First-principles data

GGA-PBEsol predicts that GaIn2N4Sc (space group I-4) (+1.6% (100) biaxial strain) has a lattice parameter c of 9.830 Å, a ρ_calc of 5.861 g cm⁻³, a mean distance to the closest neighbouring atom of 2.034 Å, a d_min(In–first shell) of 2.163 Å, a longest In bond length in the first coordination shell of 2.177 Å and a relative change in the (100) interplanar spacing of -2.253 %. r²SCAN+rVV10 gives Y2Bi2SbCl (space group P3m1) a DOS near E_F (about ±0.4 eV) of 0.672 states/eV per atom. GFN1-xTB (tight binding) predicts that S5Se3W4 (space group Pm) (remark: doubtful: it relaxed to a cell whose proportions differ from the given one's by over 8%) has a conduction-band effective mass of 0.73 m0. In experiments on unstrained ZnS (8H, P63mc), the band gap is 3.83 eV. HSE06@PBE predicts that 8H-ZnS (space group P63mc) (+1.2% biaxial strain in the (0001) plane) has a theoretical band-gap energy of 3.19 eV. MACE-MPA-0 (machine-learned potential) predicts that LiCrTiO4 (space group Imma) (+1.6% biaxial strain in the (010) plane) has an energy difference ΔE with respect to the unstrained lattice of 3.354 meV/atom and a mean biaxial stress (tension positive) of 3.120 GPa. When PtAs2 (Pa-3) is measured, the bulk modulus is 224 GPa (cubic pyrite, powder, synchrotron X-ray diffraction in diamond anvil cell). PBE+D3(BJ) gives platinum diarsenide (PtAs2) (space group Pa-3) a bulk modulus B of 152 GPa. WC predicts that full-Heusler Co2MnSb has a net spin moment of 1.47 μB/atom. r²SCAN predicts that marcasite-type ruthenium diarsenide (space group Pnnm) has a bulk modulus B of 163 GPa. Experimentally, MoN (P63mc) has a volume of 10.01 Å³/atom (diffraction). r²SCAN gives WC-type MoN (space group P-6m2) a V/N of 10.1 Å3/atom. When CdF2 (Fm-3m) is measured, the electron mass is 0.4 m_e. GGA-PBE gives fluorite cadmium fluoride a conduction-band effective mass of 0.38 m0. WC gives L12 TaCo3 (space group Pm-3m) a DOS near E_F (about ±0.2 eV) of 0.996 states/eV per atom and a Fermi velocity averaged over the Fermi surface of 2.520 10⁵ m/s. PET-MAD-S 1.6 (machine-learned potential) gives GaInN2 (space group P3m1) a V/N of 13.4 Å3/atom. GGA-PBE gives NiPTm (space group P63/mmc) a V/N of 16.4 Å3/atom. GGA-PBEsol gives La2YScO6 (space group P3m1) (remark: doubtful: the cell is unstable against strain in DFT) an elastic tensor component C11 of 195.3 GPa, an elastic tensor component C12 of 170.3 GPa, an elastic tensor component C13 of 106.4 GPa, an elastic tensor component C33 of 148.0 GPa and an elastic tensor component C44 of 73.57 GPa. GGA-PBEsol predicts that MnSn2 (space group I4/mcm) has a net spin moment of 0.69 μB/atom. GGA-PBEsol gives Nb2O8TiV (space group Cm) (+1.5% [010] uniaxial strain, lateral dimensions fixed) (remark: doubtful: the average over energy may be far from the value at the Fermi level itself, and can even change the other way) a DOS near E_F (about ±0.4 eV) of 0.411 states/eV per atom and a spin polarisation near the Fermi level of 62.62 %.